First-principles data

intermetallic CrIr₇ (space group Fm3̄m), +3% (111) biaxial strain, out-of-plane dimension fixed by DFT-PBEsol -> mean in-plane stress, positive in tension 22.15 GPa
MgNi2Te3 (space group P6322), +1.6% biaxial strain in the (0001) plane by WC -> density of states within about 0.4 eV of the Fermi level 0.638 states/eV per atom
rock-salt indium phosphide, +0.8% strain applied along the [110] axis by DFT (LDA) -> volume 20.3 Å³ per atom [experimental value: unstrained InP (F-43m): volume = 25.27 Å³/atom (diffraction)]
cadmium mercury zinc telluride (Cd₄HgZnTe₆) (space group P3m1), +2% strain applied along the [0001] axis by DFT-PBEsol -> volume 33.5 Å³ per atom
LaIrH6 (space group R-3m) by PBEsol+SOC -> hole mass (harmonic mean over directions) 0.417 m_e
RhPtAl2 (space group P4/mmm) by PBEsol+DMFT -> largest lasting moment of a d shell in the paramagnet 0.046 μB, largest instantaneous moment of a d shell 1.115 μB, mass enhancement of the quasiparticles 1.037
C₃H₆N₈ (space group P1̄), under an applied pressure of 1 GPa by HSE06+D3(BJ) -> theoretical smallest direct gap 5.310 eV
zirconium titanium vanadium nitride (ZrTiVN₃) (space group P3̄m1), ordered, space group P3̄m1, 0% unlike pairs by SevenNet-0 (machine-learned potential) -> volume 10.1 Å³ per atom
intermetallic Ti₆CoPd (space group Pm3̄) by DFT (r2SCAN) -> volume 15.3 Å³ per atom
intermetallic Hf₂MoMn₃ (space group R3̄m) by SCAN (remark: doubtful) -> density of states within about 0.2 eV of the Fermi level 0.689 states/eV per atom, spin polarisation near the Fermi level -17.26 %, largest spin moment on one atom 2.132 μB
intermetallic Cr₆RuPd (space group Pm3̄) by MACE-MPA-0 (machine-learned potential) -> shear modulus (Hill average) 66.88 GPa, Young's modulus (Hill average) 176.5 GPa, elastic constant C11 278.0 GPa, elastic constant C12 105.0 GPa, elastic constant C44 56.26 GPa, Poisson's ratio (Hill average) 0.319
C₁₀H₃Br₂Cl₂IN₂ (space group P1), under an applied pressure of 1 GPa by r2SCAN+D3(BJ) -> volume 15.4 Å³ per atom [experimental value: C10H3Br2Cl2IN2 (P1) at ambient pressure: volume = 16.71 Å³/atom (110 K, diffraction)]
cesium rubidium iron fluoride (Cs₂RbFe₂F₇) (space group I4/mmm) by DFT (r2SCAN) -> largest spin moment on one atom 3.680 μB
NbCoCu4 (space group F-43m) by hybrid DFT (HSE06) (remark: doubtful: a missing or small moment may come from starting with too little spin, or none) -> bulk modulus 179 GPa
K3Ba6SbP2O3 (space group C2/m) by MACE-MPA-0 (machine-learned potential) -> volume 29.7 Å³ per atom
MgCu2SiSe4 (space group Pmn21), +0.5% uniaxial strain along [010] by DFT (r2SCAN) -> theoretical band gap 1.34 eV
PbHg₃Sn₄Se₂Te₆ (space group Pm) by DFT-PBEsol -> volume 28.6 Å³ per atom
intermetallic W₂Pd₂AgAu (space group Imma), under an applied pressure of 8 GPa by DFT-PBEsol -> density of states within about 0.4 eV of the Fermi level 0.439 states/eV per atom
ZrHgCu₂S₂Te₂ (space group C2) by DFT-PBEsol (remark: doubtful: the gap is so narrow that the bands may be inverted) -> hole mass (harmonic mean over directions) 0.529 m_e
intermetallic CaPtGa₆ (space group P4/mmm) by DFT (r2SCAN) -> lattice constant a 4.257 Å, lattice constant c 8.294 Å, density 7.219 g/cm³, mean distance to the nearest neighbour 2.617 Å
ZnAg₂GeSe₂Te₂ (space group C2) by DFT (r2SCAN) (remark: doubtful: the gap is so narrow that the bands may be crossed or inverted) -> theoretical smallest direct gap 0.118 eV
gallium aluminum nitride (GaAlN₂) (space group Cm), +1.5% (100) biaxial strain, out-of-plane dimension fixed by GLLB-SC -> theoretical smallest direct gap 4.283 eV
intermetallic SrPdCu₄ (space group P6̄m2), -0.75% equibiaxial strain in (0001) by hybrid DFT (HSE06) -> density of states within about 0.2 eV of the Fermi level 0.227 states/eV per atom
Ni4SnSi3 (space group Cmm2) by DFT (r2SCAN) -> density of states within about 0.2 eV of the Fermi level 0.273 states/eV per atom, shear modulus (Hill average) 61.54 GPa, Young's modulus (Hill average) 163.6 GPa, Poisson's ratio (Hill average) 0.329, longitudinal speed of sound in a polycrystal 5.812 km/s, transverse speed of sound in a polycrystal 2.933 km/s